With r2SCAN+rVV10+SOC, we obtain for Ba1 Ge6 Ir4 in I-42m, No. 121 a near-Fermi-level density of states (DOS, window half-width ≈ 0.4 eV) of 0.230 states/eV per atom.

With r2SCAN, we obtain for Ag3 Ba1 In1 in I4mm, No. 107 a computed energy band gap of 0.00 eV.

Calculations on the Au2 Ba1 Bi1 In1(100) surface in I-4m2, No. 119 (t_film = 9.4 Å) with HISS+SOC yield a work function of 3.76 eV.

Calculations on a neutral H interstitial in Ag2TeS in Cmc21 (32-atom cell) with LDA yield a near-Fermi-level density of states (DOS, window half-width ≈ 0.4 eV) of 0.192 states/eV per atom.

Calculations on the Al1 In1 Sc1(11-20) surface in P-6m2, No. 187 (t_film = 13.9 Å) with N12-SX (remark: doubtful: it includes the strain energy of another functional's geometry) yield a surface energy of 1.08 J/m².

Calculations on the (110) surface of ScHfAu4 in P4/mmm (9.9 Å film) with PBEsol yield a work function of 4.54 eV.

Calculations on a neutral Ga-on-As antisite (Ga_{As}) (site 2 of 4) in As6 Ga1 In7 P2 in Pmm2, No. 25 (32-atom supercell, elemental reference states) with r2SCAN (remark: doubtful) yield a ΔEf of 2.11 eV.

Calculations on Nb1 Pt2 in Immm, No. 71 with r2SCAN+SOC yield a near-Fermi-level density of states (DOS, window half-width ≈ 0.4 eV) of 0.544 states/eV per atom.

Calculations on the orthorhombic YNiO3 perovskite(100) surface (t_film = 11.0 Å) with HSE06 yield a valence band maximum below the vacuum level of 6.48 eV.

With BEEF-vdW, we obtain for As6 Co6 Mn2 Ti1 in R-3, No. 148 (remark: doubtful: it includes the strain energy of another functional's geometry) an E_f of -0.15 eV/atom.

Calculations on a neutral Cl-on-I antisite (Cl_{I}) in Cl1 Cu1 I1 Na1 in P3m1, No. 156 (36-atom host supercell) with GW (G₀W₀@PBEsol) yield a computed widest gap in the density of states around EF of 2.659 eV and a computed HOMO-LUMO gap of 2.659 eV.

With PBEsol, we obtain for a (010) film of Ba3In2Bi4 (about 7 Å thick (on the ordered crystal's own axes), with Ga for the outermost In) an EA of 3.10 eV.

Calculations on Cr2 Fe1 in Fmmm, No. 69 with r2SCAN (remark: doubtful: the cells may be in different spin or electronic states, so their differences needn't come from the stated change) yield a magnetic moment per atom of 0.71 μ_B/atom.

Calculations on a neutral Cd vacancy (V_{Cd}) (site 2 of 3) in Cd5 S7 Te1 Zn3 in Cm, No. 8 (32-atom host supercell) with SOGGA11-X yield a computed widest gap in the density of states around EF of 1.589 eV, a M_tot per cell of 2 μ_B and a maximum local spin moment of 0.509 μ_B.

With LDA, we obtain for a neutral Cu vacancy (V_{Cu}) in Ag1 Cu2 in Fd-3m, No. 227 (24-atom host supercell) a near-Fermi-level density of states (DOS, window half-width ≈ 0.4 eV) of 0.316 states/eV per atom.

Calculations on L12 FeNi3 in Pm-3m, No. 221 with r2SCAN yield a near-Fermi-level density of states (DOS, window half-width ≈ 0.4 eV) of 0.631 states/eV per atom, a DOS spin polarization near EF of -58.93 %, an arithmetic mean of the Voigt and Reuss shear moduli of 103.7 GPa, a Young's modulus (Voigt–Reuss–Hill average) of 267.1 GPa, a maximum local spin moment of 3.168 μ_B and a Poisson's ratio (Hill) of 0.288. Measurements on it find an ordered moment of 2.97 μB (Cu3Au type (L1_2), for Fe, 298 K, neutron diffraction and magnetization).

Calculations on C1 Fe2 Mn1 Sc1 in P4/mmm, No. 123 with SCAN+rVV10 yield a magnetic moment per atom of 0.83 μ_B/atom.

Calculations on Co1 Hf1 Si2 in Cmcm, No. 63 with r2SCAN yield a volume per atom of 14.2 Å³ per atom.

With PBEsol, we obtain for a neutral Al-on-Au antisite (Al_{Au}) in Al2 Au1 Ti3 in P4/mmm, No. 123 (24-atom host supercell) a near-Fermi-level density of states (DOS, window half-width ≈ 0.4 eV) of 0.936 states/eV per atom.

With LDA, we obtain for a Sn atom occupying an As lattice site (Sn_{As}) (site 2 of 4) in As4 Ga8 P3 Sb1 in Pm, No. 6 (site fraction 1/8) (remark: doubtful: it includes the strain energy of another functional's geometry) an energy of substitution of 1.39 eV.

With r2SCAN+D3(BJ), we obtain for the C2 Tc1 U1(001) surface in Pnma, No. 62 (t_film = 11.0 Å) a surface energy of 3.12 J/m².

With HSE06, we obtain for the Cu1 Ni4 Pt5(110) surface in P4/mmm, No. 123 (t_film = 7.6 Å) a work function of 4.76 eV.

Calculations on BaSr2IrO6 in C2/m with LDA yield a computed energy band gap of 0.00 eV.

Calculations on the Ba2 O5 Rb1 Ta1(100) surface in Immm, No. 71 (t_film = 8.1 Å) with HSE03 yield a computed smallest direct gap of 3.226 eV.

Calculations on a Fe atom occupying a Si lattice site (Fe_{Si}) in chalcopyrite MgSiAs2 in I-42d, No. 122 (site fraction 1/8) with HSE06 yield a computed widest gap in the density of states around EF of 1.045 eV, a computed HOMO-LUMO gap of 0.000 eV, a M_tot per cell of 4 μ_B and a maximum local spin moment of 3.547 μ_B. Experimentally, undoped MgSiAs2 (I-42d) has a band gap of 1.83 eV.

Calculations on the (110) surface of Rb2Te5 in C2/m (13.5 Å film) with PBEsol yield an EA of 3.02 eV.

With HSE06, we obtain for Pb3 Ru2 Sn1 in Fmm2, No. 42 a polycrystalline P-wave velocity of 3.814 km s⁻¹, a polycrystalline transverse sound velocity of 2.036 km s⁻¹ and a Debye characteristic temperature from elastic data of 246.1 K.

With r2SCAN, we obtain for neutral interstitial Al (Al_{i}) in Al1 Ge3 La2 Rh4 in P-4m2, No. 115 (30-atom host supercell) a maximum host-atom displacement of 1.947 Å.

Calculations on a W atom occupying a Mo lattice site (W_{Mo}) (next to 4 S and 2 Se) in Mo3 S4 Se4 V1 in Imm2, No. 44 (site fraction 1/6) with MACE-MPA-0 (machine-learned potential) (remark: doubtful: it includes the strain energy of another functional's geometry) yield an energy of substitution of 0.25 eV.

With HSE06, we obtain for the (100) surface of TiNb2Si2 in P4/mbm (10.0 Å film) a work function of 3.96 eV.

Calculations on Hf2Mn3Ge in R-3m with OFR2 yield a near-Fermi-level density of states (DOS, window half-width ≈ 0.4 eV) of 1.022 states/eV per atom, a DOS spin polarization near EF of 33.07 % and a maximum local spin moment of 0.891 μ_B.

Calculations on MgScZrIr in F-43m with r2SCAN yield an E_f of -0.55 eV/atom.